Computed values

[PET-MAD-S 1.6 (machine-learned potential)] rhombohedral SnSi4CGe4 [R3m]: volume = 20.3 Å³/atom
[PBEsol] monoclinic palladium diantimonide (PdSb2) [C2/c], ε_biax = -1.2% in the (001) plane: volume = 24.3 Å³/atom [experimental value: unstrained PdSb2 (Pa-3): volume = 22.45 Å³/atom (diffraction)]
[PBE+U] monoclinic copper chromium fluoride (Cu3CrF7) [C2/c]: volume = 14.0 Å³/atom
[SevenNet-l3i5 (machine-learned potential)] LaLuO2S [P3m1], +1.5% biaxial strain in the (0001) plane: volume = 21.9 Å³/atom
[PBEsol] Ag2Cu3NiSn2 [Pm], +3% uniaxial strain along [001]: volume = 15.2 Å³/atom
[PBE] rhombohedral Nb-Mo-Co-Ag compound Nb3Mo3CoAg [R3], ε_biax = -0.75% in the (0001) plane: volume = 16.1 Å³/atom
[PBEsol] orthorhombic GeTaCSn [Pmm2]: volume = 19.5 Å³/atom
[PBE] MnGa4 [Im-3m]: volume = 17.7 Å³/atom
[PBE] hexagonal Ni-Ag-Bi compound Ni3AgBi [P-6m2]: volume = 16.4 Å³/atom
[rev-vdW-DF2] orthorhombic titanium niobium nitride (Ti2NbN3) [Pmmm]: volume = 9.9 Å³/atom
[PBE+U] tetragonal strontium lanthanum chromium oxide (Sr2LaCr3O8) [P4/mmm]: volume = 13.2 Å³/atom
[PET-OMat-S (machine-learned potential)] CuWN2 [P63/mmc]: volume = 10.2 Å³/atom
[PBE] orthorhombic HfSi2O6 [C222]: volume = 17.2 Å³/atom
[PBE] cubic Pb4C3Ge [P-43m], +1.5% strain applied along the [110] axis: volume = 22.5 Å³/atom
[r2SCAN] orthorhombic strontium tin titanium oxide (SrSnTi2O6) [Amm2]: volume = 12.4 Å³/atom
[AM05] tetragonal cobalt (Co) [I4/mmm]: volume = 10.5 Å³/atom [experimental value: Co (Fm-3m): volume = 11.13 Å³/atom (diffraction)]